{"formula": "MoN2Nb", "sg": "Cm", "case": "biaxially strained by -2% in the (001) plane", "xc": "PET-MAD-S 1.6 (machine-learned potential)", "E_strained − E_unstrained [meV/atom]": 16.74, "half-trace of the in-plane stress tensor (compression negative) [GPa]": -13.02}
{"formula": "ScAl4BN6", "sg": "P3m1", "xc": "PBE", "mean atomic volume [Å³/atom]": 10.5}
{"formula": "Ga2PSb", "sg": "P4/mmm", "xc": "r²SCAN", "formation energy from the elements [eV per atom]": 0.14}
{"formula": "NiPdPt2Si4", "sg": "Pm", "case": "uniaxial strain ε = +1% along [001]", "xc": "PBE", "unit-cell edge length a [Å]": 5.497, "lattice constant b [Å]": 3.527, "c lattice constant [Å]": 6.015, "density [g cm⁻³]": 9.504, "average nearest-neighbor distance ⟨d_NN⟩ [Å]": 2.397, "shortest Ni–neighbor distance in the first coordination shell [Å]": 2.367}
{"formula": "MgO5Sn2", "sg": "Cmcm", "case": "uniaxial strain ε = +2% along [010]", "xc": "PBEsol", "electron effective mass m* [mₑ]": 0.27}
{"formula": "rock-salt zinc telluride", "observed": "ZnTe (zinc blende, F-43m): highest zone-centre phonon 177 cm⁻¹ (single crystal, 300 K, off-resonance Raman)", "xc": "PBE", "remark": "doubtful; without LO-TO splitting", "maximum zone-center phonon frequency (no LO-TO splitting) [cm^-1]": 67}
{"formula": "Ti4GeSi7", "sg": "C2", "case": "-3.6% uniaxial strain along [010], other dimensions held", "xc": "PBEsol", "average nearest-neighbor distance ⟨d_NN⟩ [Å]": 2.518, "shortest Si–neighbor distance in the first coordination shell [Å]": 2.488, "first-shell Si bond distance (max.) [Å]": 3.172}
{"formula": "Hf3V3Al6C10", "sg": "P-3m1", "xc": "SevenNet-l3i5 (machine-learned potential)", "lowest optical phonon frequency at Γ (imaginary shown as negative) [cm^-1]": 39.74}
{"formula": "diruthenium phosphide (Ru2P)", "sg": "Pnma", "case": "(001) plane strained biaxially by +1%, remaining dimensions unchanged", "xc": "PBE", "DOS near E_F (about ±0.4 eV) [states/eV per atom]": 0.915}
{"formula": "coloradoite (mercury telluride)", "case": "uniaxial strain ε = +1.6% along [001]", "observed": "unstrained HgTe (F-43m): volume 33.50 Å³/atom (diffraction)", "xc": "MACE-MPA-0+D3(BJ) (machine-learned potential)", "mean atomic volume [Å³/atom]": 35.5}
{"formula": "Fe3Mn3N2Sn2", "sg": "P-4m2", "case": "biaxially strained by +0.8% in the (100) plane", "xc": "PBEsol", "DOS near E_F (about ±0.2 eV) [states/eV per atom]": 0.834, "near-E_F spin polarization [%]": -8.38, "largest atomic spin magnetic moment [μ_B]": 2.361}
{"formula": "NiGe2", "sg": "Cmce", "case": "-2% biaxial strain in the (001) plane", "xc": "r²SCAN", "mean atomic volume [Å³/atom]": 14.4}
{"formula": "Al2Ga3InN6", "sg": "Pm", "case": "uniaxial strain ε = +2% along [010]", "xc": "SevenNet-l3i5 (machine-learned potential)", "E_strained − E_unstrained [meV/atom]": 3.407, "uniaxial normal stress (compression negative) [GPa]": 4.449}
{"formula": "platinum disulfide (PtS2)", "case": "two-dimensional (2D) nanosheet", "xc": "HSE06@PBE", "computed lowest direct bandgap [eV]": 2.812}
{"formula": "Al4TaTi", "sg": "Imma", "case": "uniaxial strain ε = -1.5% along [010]", "xc": "PBEsol", "unit-cell edge length a [Å]": 3.947, "lattice constant b [Å]": 3.874, "c lattice constant [Å]": 24.47, "density [g cm⁻³]": 5.979, "average nearest-neighbor distance ⟨d_NN⟩ [Å]": 2.702, "shortest Al–neighbor distance in the first coordination shell [Å]": 2.689}
{"formula": "FeH2Zr", "sg": "Cmmm", "xc": "PBEsol", "formation energy from the elements [eV per atom]": -0.33}
{"formula": "Al3Cu3Ir2", "sg": "P-6m2", "xc": "PBE", "DOS near E_F (about ±0.2 eV) [states/eV per atom]": 0.414}
{"formula": "Ge2N4Si", "sg": "P2_1/m", "case": "biaxially strained by -1.5% in the (001) plane", "xc": "PBEsol", "unit-cell edge length a [Å]": 7.760, "lattice constant b [Å]": 2.976, "c lattice constant [Å]": 7.949, "density [g cm⁻³]": 4.739, "average nearest-neighbor distance ⟨d_NN⟩ [Å]": 1.768, "shortest N–neighbor distance in the first coordination shell [Å]": 1.729}
{"formula": "CoPZr", "sg": "F-43m", "xc": "LDA", "remark": "doubtful", "electron effective mass m* [mₑ]": 2.52}
{"formula": "BaMgC2O6", "sg": "R-3m", "xc": "MACE-MPA-0 (machine-learned potential)", "elastic stiffness constant C44 [GPa]": 18.34, "Voigt-Reuss-Hill Poisson ratio ν_VRH": 0.295, "longitudinal sound speed in the polycrystalline material [km/s]": 5.512, "polycrystalline transverse sound velocity [km/s]": 2.970, "Θ_D (elastic) [K]": 422.3}
{"formula": "NbMoS3Se", "sg": "P3m1", "case": "-1% uniaxial strain along [1-100]", "xc": "GFN1-xTB (tight binding)", "DOS near E_F (about ±0.2 eV) [states/eV per atom]": 0.778, "E_strained − E_unstrained [meV/atom]": 0.571, "uniaxial normal stress (compression negative) [GPa]": -1.206}
{"formula": "SnGeS2", "sg": "Pmn21", "xc": "rev-vdW-DF2", "remark": "doubtful", "electron effective mass m* [mₑ]": 0.27}
{"formula": "LaO7ScSi2", "sg": "C2", "case": "at 16 GPa", "xc": "PBEsol", "computed lowest direct bandgap [eV]": 5.192}
{"formula": "CoGe2Ni3Si2", "sg": "Pm", "case": "biaxially strained by -1.5% in the (001) plane", "xc": "PBE", "first-shell Ge bond distance (max.) [Å]": 2.679, "(001) out-of-plane strain [%]": 1.493}